Calculations on a Zr$_{2}$Sn(100) slab (space group Pnma) (5.9-Å-thick slab) with HSE06 yield a calculated band gap E$_{g}$ of 0.00 eV.
Calculations on Li$_2$RbBr$_2$Cl (space group Imm2) with vdW-DF-cx yield a calculated band gap E$_{g}$ of 4.77 eV.
Calculations on a MgBe$_{2}$P$_{2}$(11$\bar{2}$0) slab (space group P$\bar{3}$m1) (5.4-Å-thick slab) with HSE06 yield a calculated band gap E$_{g}$ of 1.12 eV.
With r²SCAN, we obtain for Y2RhPd (space group Fm-3m) a calculated band gap E$_{g}$ of 0.00 eV.
With SOGGA, we obtain for a Nb$_{2}$FeGa$_{3}$(10$\bar{1}$0) slab (space group P6$_{3}$/mmc) (4.4-Å-thick slab) a calculated band gap E$_{g}$ of 0.00 eV.
With r²SCAN, we obtain for the (110) surface of half-Heusler ScNiSb (space group F-43m) (10.7 Å film) (remark: doubtful: the gap is so narrow that the bands may be crossed or inverted) a calculated band gap E$_{g}$ of 0.06 eV. In the lab, bulk ScNiSb (F-43m) shows a band gap of 0.38 eV (Arrhenius fit of resistivity).
Calculations on a ScSi(001) slab (space group Pnma) (5.3-Å-thick slab) with HSE06 yield a calculated band gap E$_{g}$ of 0.00 eV. As measured, bulk ScSi (Cmcm) has a band gap of 0 eV (metallic, no gap).
Calculations on In$_{3}$SeF$_{7}$ (space group P3m1) with HSE06+D3 yield a calculated band gap E$_{g}$ of 3.96 eV.
With HSE06, we obtain for CrAl$_{3}$ (space group P6$_{3}$/mmc) a calculated band gap E$_{g}$ of 0.00 eV.
Calculations on a Zn$_{4}$S$_{3}$Te(11$\bar{2}$0) slab (space group R3m) (9.8-Å-thick slab) with HSE06 yield a calculated band gap E$_{g}$ of 2.50 eV.
With HISS, we obtain for a TaRuCo$_{2}$(100) slab (space group I4/mmm) (7.4-Å-thick slab) a calculated band gap E$_{g}$ of 0.00 eV.
Calculations on the (101) surface of Ti4CoBi2 (space group I4/mcm) (8.7 Å film) with HSEsol yield a calculated band gap E$_{g}$ of 0.00 eV.
With BEEF-vdW, we obtain for an Y$_{6}$BiSe$_{5}$(010) slab (space group C2/m) (12.3-Å-thick slab) a calculated band gap E$_{g}$ of 0.00 eV.
With r²SCAN, we obtain for the (100) surface of ZrIrP (space group Pnma) (13.0 Å film) a calculated band gap E$_{g}$ of 0.00 eV.
Calculations on Zr$_{2}$IrP (space group P2$_{1}$/m) with BEEF-vdW yield a calculated band gap E$_{g}$ of 0.00 eV.
Calculations on an Y$_{3}$ScAl$_{4}$(110) slab (space group P4/mmm) (7.4-Å-thick slab) with HSEsol yield a calculated band gap E$_{g}$ of 0.00 eV.
Calculations on a BaIrGa$_{2}$(10$\bar{1}$0) slab (space group P6$_{3}$/mmc) (7.4-Å-thick slab) with HSE06 yield a calculated band gap E$_{g}$ of 0.00 eV.
Calculations on In$_{2}$Al$_{3}$P$_{3}$S$_{3}$ (space group Pmm2) with DD-RSH-CAM yield a calculated band gap E$_{g}$ of 2.55 eV.
Calculations on the (11-20) surface of Hf2Ni3CuAl2 (space group P3m1) (10.2 Å film) with HSE12s yield a calculated band gap E$_{g}$ of 0.00 eV.
Calculations on Eu$_{2}$H$_{3}$Br (space group P$\bar{3}$m1) with HSE06 yield a calculated band gap E$_{g}$ of 1.02 eV.
With HSE06, we obtain for the (100) surface of YPd7Si2 (space group I4/mmm) (6.0 Å film) a calculated band gap E$_{g}$ of 0.00 eV.
With HSE06, we obtain for the (010) surface of Ba3Ge4 (space group Immm) (5.0 Å film) a calculated band gap E$_{g}$ of 0.00 eV.
Calculations on BaCaC2O6 (space group P2_1/m) with r2SCAN+D3(BJ)-ATM yield a calculated band gap E$_{g}$ of 5.40 eV.
Calculations on a slab model of the (10$\bar{1}$0) surface of MgScCu$_{2}$ (~11 Å thick, indexed on the ordered crystal's axes, outermost Cu replaced by Pd) with HSE06 yield a calculated band gap E$_{g}$ of 0.00 eV.